When Ca2RuIrGaSi (space group No. 25) ([010], [100] shear strain component = +4.5%) is calculated with HSE06, the lowest zone-center optical phonon frequency (negative if imaginary) is 128.6 cm⁻¹. We ran MACE-MPA-0 (machine-learned potential) on NbZr3C4 (space group No. 47) and found that its lowest zone-center optical phonon frequency (negative if imaginary) is 136.9 cm⁻¹. When MgHg3ZnTe5 (space group No. 160) is calculated with r2SCAN, the lowest zone-center optical phonon frequency (negative if imaginary) is 16.76 cm⁻¹. We ran MACE-MPA-0 (machine-learned potential) on TiMoSb (space group No. 107) and found that its lowest zone-center optical phonon frequency (negative if imaginary) is 118.1 cm⁻¹. When RhAlBr6 (space group No. 5) is calculated with LDA, the lowest zone-center optical phonon frequency (negative if imaginary) is 74.82 cm⁻¹. We ran r2SCAN on Y2Ni2Ga (space group Immm) and found that its lowest zone-center optical phonon frequency (negative if imaginary) is 125.4 cm⁻¹. We ran MACE-MPA-0 (machine-learned potential) on YMn2Ga2C (space group No. 123) (-3% uniaxial strain parallel to [100]) and found that its lowest zone-center optical phonon frequency (negative if imaginary) is -55.26 cm⁻¹. We ran r2SCAN on Rh2O3(II)-type indium oxide ((001) biaxial strain, ε = +3%) and found that its lowest zone-center optical phonon frequency (negative if imaginary) is 98.86 cm⁻¹, its one-third of the trace of the high-frequency dielectric tensor is 4.888 and its polarization-averaged long-wavelength refractive index is 2.211. When unstrained In2O3 (Ia-3) is measured, the electronic permittivity is 4.5 and the refractive index is 2.093 (at 589.3 nm, minimum-deviation prism). When Mg2HgGe (space group No. 225) is calculated with PBEsol, the lowest zone-center optical phonon frequency (negative if imaginary) is 75.30 cm⁻¹. When NbPt2S2Se4 (space group No. 156) is calculated with GFN1-xTB (tight binding), the lowest zone-center optical phonon frequency (negative if imaginary) is -117.8 cm⁻¹. When ZnHgS2 (space group P3m1) (on the lattice of ZnHgSe2) is calculated with PBEsol, the lowest zone-center optical phonon frequency (negative if imaginary) is 29.27 cm⁻¹. We ran HSE06 on InAl2Sn (space group No. 225) and found that its lowest zone-center optical phonon frequency (negative if imaginary) is 88.06 cm⁻¹.